- C4H4TlI3N2 (P-1, triclinic): HSEsol (remark: doubtful) me* 1.91 m0
- Ni5Co2Sn (I4/mmm): DFT-HSE06 (remark: doubtful) ΔHf -0.14 eV per atom
- Zn6La2SiGe (Amm2, orthorhombic): DFT-HSE06 electronic density of states near the Fermi level (within about 0.2 eV) 0.193 states/eV per atom
- intermetallic Ta2Ir5Mn (Amm2, orthorhombic): DFT-PBEsol electronic density of states near the Fermi level (within about 0.2 eV) 0.579 states/eV per atom, spin polarization ratio near the Fermi energy -24.05 %, largest local spin magnetic moment μ_spin 2.221 μ_B
- intermetallic Mn3Pt4Ni4 (Immm, orthorhombic), -1.5% (001) biaxial strain: DFT-r2SCAN (remark: not the ground state) net magnetic moment μ 1.36 μB per atom
- C10H24Cu2N4O8 (P-1, triclinic): HSE06+D3(BJ) (remark: not the ground state; doubtful) orientationally averaged effective hole mass (harmonic average) 2.902 m0
- YPd (Pm-3m): DFT-r2SCAN ΔHf -0.91 eV per atom [observed: YPd (phase not stated): formation enthalpy = -190 kJ/mol, or -0.984 eV/atom (298 K, high temperature calorimetry)]
- TaNb2WSe8 (tantalum niobium tungsten selenide) (P-6m2, hexagonal): r2SCAN-L electronic density of states near the Fermi level (within about 0.4 eV) 0.565 states/eV per atom
- Zr3TiIn2C2 (P3m1): SevenNet-l3i5 (machine-learned potential) (remark: without LO-TO splitting) highest phonon wavenumber at q = 0 (without LO–TO splitting) 495 1/cm
- intermetallic Ni7Cu2 (C2/m, monoclinic): EAM (force field) (remark: without LO-TO splitting) highest phonon wavenumber at q = 0 (without LO–TO splitting) 287 1/cm
- cesium uranyl chloride (Cs2UO2Cl4) (C2/m, monoclinic), +1.5% (001) biaxial strain: DFT-r2SCAN volume per atom 30.2 Å³ per atom [observed: unstrained Cs2UO2Cl4 (C2/m): volume = 28.39 Å³/atom (20 K, diffraction)]
- antiperovskite InLa3N (Pm-3m, cubic), +4.5% (001) biaxial strain: DFT-PBEsol electronic density of states near the Fermi level (within about 0.2 eV) 0.548 states/eV per atom, ΔE vs. the undeformed cell 45.49 meV/atom, half-trace of the in-plane stress tensor (compression negative) 5.732 GPa
- K3MnCl5 (potassium manganese chloride) (I4/mcm, tetragonal): DFT-PBEsol K0 15 GPa
- Sr2UCu2S5 (strontium uranium copper sulfide) (C2/m, monoclinic), +3% strain along the [001] axis, no transverse cell relaxation: DFT-HSE06 net magnetic moment μ 0.20 μB per atom
- CoNi2 (C2/m): OFR2 (remark: doubtful: it includes the strain energy of another functional's geometry) ΔHf -0.01 eV per atom
- Ge2S2SeTe (Cm, monoclinic), lattice parameters set to Sn2S2SeTe values: r2SCAN+rVV10 electronic density of states near the Fermi level (within about 0.2 eV) 0.161 states/eV per atom
- TlLiHgTe2 (I-4m2): DFT-r2SCAN orientationally averaged effective hole mass (harmonic average) 0.347 m0, elastic modulus C11 49.59 GPa, elastic modulus C12 10.17 GPa, elastic modulus C13 15.65 GPa, elastic modulus C33 45.95 GPa
- SrPb2SnTe3S (Pm), +2% uniaxial strain along [100]: LAK me* 0.33 m0
- intermetallic Ti4FeRh (P4/mmm, tetragonal), -0.5% uniaxial deformation along [110]: DFT-r2SCAN electronic density of states near the Fermi level (within about 0.2 eV) 0.749 states/eV per atom, ΔE vs. the undeformed cell 0.306 meV/atom, axial stress under uniaxial loading (tensile positive) -0.933 GPa
- GdNiSb2 (gadolinium nickel antimonide) (P4/nmm, tetragonal): PET-OMat-S (machine-learned potential) (remark: without LO-TO splitting) highest phonon wavenumber at q = 0 (without LO–TO splitting) 194 1/cm
- indium tantalate (InTaO4) (Cmcm, orthorhombic): DFT-r2SCAN volume per atom 14.8 Å³ per atom [observed: InTaO4 (P2/c): volume = 11.98 Å³/atom (diffraction)]
- TiPtRu2Si4 (titanium platinum ruthenium silicide) (Pm, monoclinic), lattice parameters set to TiPtNi2Si4 values: DFT-PBEsol electronic density of states near the Fermi level (within about 0.2 eV) 0.638 states/eV per atom
- Zn4S2SeTe (P3m1, trigonal): MACE-MPA-0 (machine-learned potential) GH 22.82 GPa, VRH Young's modulus 59.97 GPa, elastic modulus C11 84.12 GPa, elastic modulus C12 39.76 GPa, elastic modulus C13 31.66 GPa, elastic modulus C33 110.1 GPa
- intermetallic FeGa (Pm-3m, cubic), lattice parameters set to AgGa values: DFT (LDA) electronic density of states near the Fermi level (within about 0.2 eV) 1.493 states/eV per atom, average band velocity magnitude at EF 2.620 10⁵ m/s, spin polarization ratio near the Fermi energy -76.47 %, largest local spin magnetic moment μ_spin 2.407 μ_B